Calculations on the (111) face of HfPt₆O₈ (No. 225) with r2SCAN yield an E_surf of 1.47 J/m^2.
Calculations on SnNi₂Mg (No. 225) with a learned potential, at 300 K with vibrations, on a structure that the potential relaxed and DFT didn't yield a MLIP atomic volume at 300 K with phonon contributions of 14.42 Å³ per atom. As measured, it has a volume of 14.17 Å³/atom (diffraction).